Calculated properties

Crystal & Symmetry & System & observed & Functional & Remark & Vacuum work function [eV] \\
\hline
rutile-type WO2 & - & (1 0 0)-oriented surface, 12.5 Å thin film & WO2 (P21/c): work function 4.95 eV & PBEsol & - & 6.1 \\
Bi2Sb2SeTe5 & - & Sb-site Sn (Sn_Sb) (next to 1 Se and 5 Te) in a sheet, 1/4 substitution & - & PBEsol & doubtful & 4.8 \\
Ta2AsP & Imm2 & (010) surface, 10.1 Å film & - & r2SCAN & - & 4.7 \\
RuCo5 & C2/m & (1 0 0)-oriented surface, 18.3 Å thin film & - & PBEsol & - & 5.1 \\
LaMnSi & P4/nmm & (100) surface, 8.0 Å film & LaMnSi (P4/nmm): work function 3.2 eV & PBEsol & - & 2.9 \\
SrB6 & Pm-3m & (110) surface, 14.8 Å film & SrB6 (Pm-3m): work function 2.67 eV (thermionic emitter) & PBEsol+D3 & - & 4.8 \\
W & Im-3m & (111) surface, 5.5 Å film & work function 4.49 eV (bcc, (111) face, mean of 11 values, field emission) & PBE & - & 4.2 \\
NaFeAs & P4/nmm & (100) surface, 9.7 Å film & NaFeAs (P4/nmm): work function 2.45 eV (on the (001) face, by laser photoemission, on a cleaved crystal) & PBEsol & doubtful & 3.5 \\
CrTiHfN3 & Imm2 & (0 1 0)-oriented surface, 8.6 Å thin film & - & r2SCAN & - & 2.8 \\
ZrVSi2 & Pmn21 & (100) surface, 3.7 Å film & - & LDA & - & 4.3 \\
TiAl & P-6m2 & (11-20)-oriented surface, 5.7 Å thin film & - & PBE & - & 3.5 \\
MnFeNi2 & I-4m2 & (1 0 0)-oriented surface, 3.6 Å thin film & - & LDA & - & 3.7 \\
NiTeSe & P3m1 & (11-20)-oriented surface, 7.4 Å thin film & - & revPBE & - & 4.5 \\
In2BiTe3 & - & (10-10) film, about 8 Å thick ({211} on the underlying cubic axes), with Y for the outermost In & - & MS2 & - & 5.0 \\
rutile VO2 & P42/mnm & (001) surface, 5.7 Å film & VO2 (P21/c): work function 4.81 eV & RPBE & - & 4.8 \\
Al2Cu & P2/m & (0 0 1)-oriented surface, 13.1 Å thin film & - & LDA & - & 4.4 \\